First-principles data

crystal, space group, system, experiment, theory, remark, result
ordered Zn₀.₂Cd₀.₈S₀.₂Se₀.₈, "Imm2, no. 44", +4.5% shear strain between [100] and [010], -, r²SCAN, -, lowest optical phonon frequency at Γ (imaginary shown as negative) 34.01 cm^-1
OsRuFe₂P₈, "C2/m, no. 12", -, -, SevenNet-0 (machine-learned potential), -, highest zone-center phonon frequency of the computed cell 398.1 cm^-1; RuFeP₄–OsFeP₄ mixing energy (P2/m endmembers as reference) -2.012 meV per atom
TiNiPd₂, "P4/mmm, no. 123", at 9 GPa, -, r²SCAN, -, volume 13.1 Å3/atom
MgLa₂ZrO₆, "R-3, no. 148", -, -, MACE-MPA-0 (machine-learned potential), -, volume 13.5 Å3/atom
ordered In₀.₅Al₀.₅N, "P3m1, no. 156", -, -, PBEsol, without LO-TO splitting, ω_max(Γ) 707 cm^-1
chalcopyrite CuInSe2, I-42d, +2.4% biaxial strain in the (110) plane, unstrained CuInSe2 (I-42d): volume = 24.26 Å³/atom (diffraction), N12, -, volume 25.0 Å3/atom
ordered Cd₀.₆Mg₀.₄Se₀.₄Te₀.₆, "R3m, no. 160", -, -, PBEsol, -, elastic stiffness coefficient c33 68.36 GPa; elastic stiffness coefficient c44 11.28 GPa; Poisson's ratio (Hill) 0.358; polycrystalline longitudinal elastic wave velocity vl 3.498 km/s; polycrystalline shear wave velocity 1.647 km/s; ΘD (elastic) 175.3 K
GaAlBiSb, "Cc, no. 9", +4.5% shear strain between [001] and [010], -, HSE06, -, calculated smallest direct gap 0.284 eV
Sn₃O₂I₂, "C2/m, no. 12", -, -, rVV10, -, formation energy per atom -1.01 eV per atom
TiSiO₄, "I-4m2, no. 119", -, -, PBEsol, -, incompressibility 116 GPa
Mg₄PdAl, "I422, no. 97", -, -, LDA, -, N(E) within ~0.2 eV of EF 0.305 states/eV per atom
AgSnSb, "F-43m, no. 216", +0.75% uniaxial strain along [001], -, vdW-DF2, without LO-TO splitting, ω_max(Γ) 83 cm^-1
CoAg₂Cu, "P4/mmm, no. 123", -, -, HSE06, -, net spin moment 0.58 μB/atom
SrYGa, "I4/mmm, no. 139", -, -, r2SCAN+SOC, -, N(E) within ~0.2 eV of EF 0.265 states/eV per atom
CsAg₂CeCl₆, "R3, no. 146", on the lattice of CsNa2CeCl6, -, HSE06, -, net spin moment 0.10 μB/atom
CoB, "Cmcm, no. 63", +2.25% shear strain between [010] and [100], -, PBEsol, without LO-TO splitting, ω_max(Γ) 697 cm^-1